Calculated properties

The (100) surface of MgIrZn2 in I4/mmm (5.7 Å film) was studied in r2SCAN+SOC, where its work function Φ equals 4.41 eV.
Within DFT-r2SCAN, Pb incorporated on the In sublattice (PbIn) (6-fold site) in Pd$_2$In$_3$ in P-3m1 (11.1% Pb) is found to have an average DOS within approximately ±0.4 eV of the Fermi level of 0.280 states/eV per atom.
Within PET-MAD-S 1.6 (machine-learned potential), a neutral vacant Te site (VTe) in Hg$_4$S$_2$SeTe in I-42m (32-atom cell, from the pure elements) is found to have an E$_{form}$ of 1.42 eV.
A neutral Ge vacancy (site 2 of 7) in SiGe in P1 (28-atom cell, Ge-rich) was studied in DFT-r2SCAN (remark: doubtful: a label or description may not fit the structure that was computed), where its E$_{form}$ equals 3.38 eV.
A neutral Hf self-interstitial ($\mathrm{Hf_{i}}$) in Hf$_3$Zr$_3$NbN$_8$ in R-3m (30-atom cell, from the pure elements) was studied in DFT-PBEsol, where its E$_{form}$ equals -3.52 eV.
Ba3NiO5 in I4/mcm was studied in vdW-DF2, where its average DOS within approximately ±0.4 eV of the Fermi level equals 0.733 states/eV per atom, its spin polarization around the Fermi energy equals 41.36 % and its maximum spin magnetic moment on a single atom equals 1.217 μ_B.
Within DFT (LDA), trinickel aluminide(001) surface in Pmmn (8.6 Å film) is found to have an average DOS within approximately ±0.2 eV of the Fermi level of 1.270 states/eV per atom.
Within DFT-r2SCAN, Ti incorporated on the Mn sublattice (TiMn) in Heusler MnCu$_2$In (1 in 8) is found to have a length of lattice vector a of 6.182 angstrom, an avg. dopant–NN distance (8 neighbors) of 2.685 angstrom and a per-atom volume change ΔV/V$_0$ of 0.691 %.
silver gallium telluride in I-42d was studied in r2SCANh, where its calculated maximum gap around the Fermi energy equals 1.243 eV and its calculated E$_{gap}$ (HOMO-LUMO) equals 1.243 eV. In the lab, it shows a band gap of 1.32 eV (chalcopyrite, 300 K).
Within DFT-PBEsol, the (010) surface of In3Ga2As4Sb in Cm (4.2 Å film) is found to have a surface energy per unit area of 0.46 J m⁻².
Within DFT-HSE06, the (11-20) surface of Y2C in P-3m1 (8.9 Å film) is found to have a work function Φ of 2.84 eV. In the lab, Y2C (R-3m) shows a work function of 2.9 eV (polycrystal, photoelectron spectroscopy).
In incorporated on the Po sublattice (InPo) in Cs$_2$PoBr$_6$ in Fm-3m (1 in 4) was studied in DFT-r2SCAN (remark: doubtful), where its net spin magnetisation per cell equals 0.962 μ_B.
Sr$_4$CaCdPNBi$_2$ in P4mm was studied in DFT-PBEsol, where its crystal density equals 5.438 g cm⁻³, its mean nearest-neighbour (NN) spacing equals 2.735 angstrom, its length of lattice vector a equals 5.554 angstrom, its unit-cell edge length c equals 9.563 angstrom, its average distance from N to its 6 nearest neighbors equals 2.578 angstrom and its average distance from P to its 6 nearest neighbors equals 2.720 angstrom.
CoNi$_2$Cu$_2$Al$_5$(110) surface in P4mm (4.1 Å film) was studied in DFT-PBEsol, where its surface energy per unit area equals 1.66 J m⁻².
Within DFT-HSE06, Pd incorporated on the Mg sublattice (PdMg) in magnesium cyanamide in R-3m (1 in 16) (remark: doubtful) is found to have a calculated maximum gap around the Fermi energy of 2.441 eV.
Within DFT-r2SCAN, Ca$_2$Zn$_3$Ge(010) surface in Pmc2$_1$ (7.7 Å film) is found to have a mean nearest-neighbour (NN) spacing of 2.713 angstrom, a film thickness measured between the outermost atomic centers of 6.819 angstrom and a smallest interatomic separation of 2.500 angstrom.
Within OFR2, MnIr$_4$ in I4/m (remark: not the ground state) is found to have a magnetization M of 0.62 Bohr magnetons per atom.
Within DFT (LDA), a neutral Ca vacancy (site 2 of 3) in Ca3Y in P4/nmm (32-atom cell) is found to have an average DOS within approximately ±0.4 eV of the Fermi level of 1.279 states/eV per atom.
YNiAl3 in Pnma was studied in HSEsol, where its calculated VBM–CBM gap equals 0.00 eV.
Within DFT-r2SCAN, CoCu in R-3m is found to have a heat of formation of 0.02 eV per atom.
Within DFT-r2SCAN, Co$_4$ZrNbGe$_4$ in Cmmm is found to have a calculated VBM–CBM gap of 0.00 eV.
Within TASK, neutral Sn on the Zn site (SnZn) in SnZnSe$_2$ in Pmmn (32-atom cell) is found to have a calculated maximum gap around the Fermi energy of 0.945 eV and a calculated E$_{gap}$ (HOMO-LUMO) of 0.945 eV.
Within DFT-HSE06, a neutral vacant In site (VIn) (site 1 of 4) in In$_4$Al$_3$As$_6$Sb in Cm (42-atom cell) is found to have a calculated E$_{gap}$ (HOMO-LUMO) of 0.000 eV.
Within HSEsol+SOC, InGaTe$_3$(001) surface in P2$_1$/c (11.0 Å film) is found to have an electron affinity χ of 4.13 eV.
Within DFT-PBEsol, SrCa$_2$Ir(001) surface in Cmcm (4.6 Å film) is found to have an average DOS within approximately ±0.2 eV of the Fermi level of 0.568 states/eV per atom.
Within DFT-r2SCAN, Sn substituting for Zr (next to 3 C and 3 N) in Zr2TiCN2 in P3m1 (1 in 8) is found to have a length of lattice vector a of 3.201 angstrom, a unit-cell edge length c of 7.845 angstrom, an avg. dopant–NN distance (6 neighbors) of 2.312 angstrom and a per-atom volume change ΔV/V$_0$ of 0.405 %.
Within DFT-HSE06, Ga$_7$Al$_3$(110) surface in C2/m (11.5 Å film) is found to have an average DOS within approximately ±0.2 eV of the Fermi level of 0.306 states/eV per atom.
Ge2SnF8 in C2/m was studied in r2SCAN+rVV10, where its electron band mass equals 1.04 mₑ.
Ag incorporated on the Pb sublattice (AgPb) (site 2 of 3) in Pb$_3$TiO$_5$ in P2$_1$ (16.7% Ag) was studied in mBJ, where its net spin magnetisation per cell equals 1 μ_B and its maximum spin magnetic moment on a single atom equals 0.461 μ_B.
La incorporated on the Sc sublattice (LaSc) in Sc$_2$AsS in R-3m (1 in 14) was studied in OFR2, where its average DOS within approximately ±0.4 eV of the Fermi level equals 0.407 states/eV per atom.
Within LAK, La$_2$Pt$_8$NiPd in P-6m2 is found to have an average DOS within approximately ±0.4 eV of the Fermi level of 0.676 states/eV per atom.
Cr$_8$Rh(101) surface in I4/mmm (8.1 Å film) was studied in r2SCAN+rVV10, where its average DOS within approximately ±0.2 eV of the Fermi level equals 1.020 states/eV per atom.